DFT results

Compound, Space group, Method, Calculated bandgap energy [eV], experimental value
I₂OSi, "Cmc2₁, orthorhombic", G0W0 with spin-orbit coupling, 5.85, -
CoF₆LiRb₂, "Fm3̄m, cubic", DFT-HSE06, 4.14, -
AlO₆Sb₂, "P4₂/mnm, tetragonal", DFT-r2SCAN, 0.00, -
B₄Os₅Zn, "P3m1, trigonal", DFT-PBE, 0.00, -
K2NiF4, I4/mmm, DFT-HSE06, 6.32, -
Cs2CrI4, P-1, r2SCAN+rVV10, 1.03, -
Na2TeO3, P21, DFT-r2SCAN, 3.51, -
Ba2MgN2, Ibam, DFT-r2SCAN, 0.09, -
NiCl2, R-3m, DFT-HSE06, 4.26, band gap = 4.7 eV
B₂HfIr₆Sc, "P4/mmm, tetragonal", DFT-r2SCAN, 0.00, -
AlH8PO8, I-4c2, DFT-HSE06, 7.12, -
AlAs₂CuNa₂, "Pccm, orthorhombic", DFT-HSE06, 1.34, -
bismuth arsenide, "R3m, rhombohedral", vdW-DF-cx, 0.00, -
CsNa₂Sb, "Fm3̄m, cubic", DFT-HSE06, 1.27, -
Be₂MgSe₃, "Cmc2₁, orthorhombic", DD-r2SCANH with spin-orbit coupling, 4.60, -
Li₅NO₂Sr, "P6₃/mmc, hexagonal", DFT-HSE06, 3.51, -
Cl₄Cs₂F₂Ti, "C2/m, monoclinic", DFT-HSE06, 3.54, -
H₂InRb, "I4₁/amd, tetragonal", DFT-HSE06, 1.07, -
BaCdSn, "C2/m, monoclinic", DFT-r2SCAN, 0.00, -
NiSSi, "Pca2₁, orthorhombic", r2SCAN+rVV10, 0.56, -
alpha-BiB3O6, C2, DFT-HSE06, 5.27, band gap = 4.55 eV (single crystal)
Cs2CuInBr6, Fm-3m, DFT-HSE06, 0.44, -
AuRb₂Sb, "Cmcm, orthorhombic", DFT-HSE06, 1.67, -
Mg₂N₃Ta, "Imm2, orthorhombic", DFT-PBE, 1.28, -